| formula | symmetry | system | method | remark | result | experiment |
|---|---|---|---|---|---|---|
| Ca2GaSb | Amm2 | - | DFT (LDA) | - | calculated band gap 0.00 eV | - |
| SrPbZr2O6 | Pmm2 | on the lattice of BaPbZr2O6 | HSE06@PBE | - | calculated smallest direct gap 4.798 eV | - |
| Ga4Al4N7As | Cm | - | DFT-PBEsol | - | mean distance from the As site to its 4 nearest neighbours 2.284 Å | - |
| ScIn2AlN4 | P3m1 | in the ScIn2GaN4 lattice | PBEsol0 | - | calculated band gap 2.52 eV | - |
| Pt3RuGe2Si2 | Pm | - | SCAN | - | calculated band gap 0.00 eV | - |
| Pb4SeSTe2 | P4/mmm | - | r²SCAN0 | - | calculated band gap 0.98 eV | - |
| TiSnSe4 | P2/m | - | r²SCAN+rVV10 | - | density of states within about 0.2 eV of the Fermi level 0.242 states/eV per atom | - |
| GeSc2Se2Te2 | - | 2D slab | DFT-PBE | - | density of states within about 0.2 eV of the Fermi level 0.279 states/eV per atom | - |
| LuCo4B | P6/mmm | magnetic ordering: ferromagnetic | DFT-PBEsol | - | energy of formation -0.34 eV per atom | - |
| Ti2GaAl | P4/mmm | +4.5% uniaxial strain along [110], other dimensions held | DFT-r2SCAN | - | density of states within about 0.2 eV of the Fermi level 0.765 states/eV per atom; mean Fermi velocity 3.848 10⁵ m/s | - |
| ordered Sn0.5Ge0.5 | F-43m | - | GFN1-xTB (tight binding) | - | energy relative to the R3m structure -62.93 meV/atom | - |
| Ga2SbI | P-6m2 | - | rev-vdW-DF2 | - | energy of formation -0.11 eV per atom | - |
| double perovskite strontium copper tellurate | - | - | DFT (LDA) | doubtful: it includes the strain energy of another functional's geometry | energy of formation -2.19 eV per atom | - |
| KTiH3 | Pm-3m | - | LDA (VWN) | not the ground state | largest spin moment on one atom 1.289 μB | - |
| VWCN | Pmn21 | - | PET-MAD-S 1.6 (machine-learned potential) | without LO-TO splitting | top optical phonon 739 cm⁻¹ | - |
| MnZrO3 | R-3 | - | HSE03 | - | net moment 0.00 μB per atom | - |
| γ-trisilicon tetranitride | Fd-3m | - | vdW-DF2 | - | volume 8.9 Å³ per atom | Si3N4 (P63/m): volume = 10.40 Å³/atom (295 K, diffraction) |
| PdCo3 | R-3m | - | DFT-PBE | - | density 9.657 g/cm³; mean distance to the nearest neighbour 2.498 Å; lattice constant a 2.596 Å; lattice constant c 25.03 Å; mean distance from the Pd site to its 12 nearest neighbours 2.635 Å | - |
| CuBiSeCl2 | Cmcm | on the lattice of CuBiSCl2 | MS2 | doubtful | hole mass (harmonic mean over directions) 1.134 m_e | - |
| Ca2FeMoBi4 | P-4m2 | under 4.5 GPa | DFT-PBEsol | - | net moment 0.31 μB per atom | - |
| Li4In2PbSn | R-3m | - | SevenNet-l3i5 (machine-learned potential) | - | bulk modulus 30 GPa | - |
| HfSi5C6 | P3m1 | - | DFT (LDA) | - | volume 10.9 Å³ per atom | - |
| Sc2YN3 | I4/mmm | on the lattice of Sc2InN3 | DFT-PBE | - | density of states within about 0.2 eV of the Fermi level 0.025 states/eV per atom | - |
| ordered Ge0.75Si0.25 | R3m | shear strain of +3.6% between the [0001] and [11-20] directions | B3LYP | - | calculated smallest direct gap 1.288 eV | - |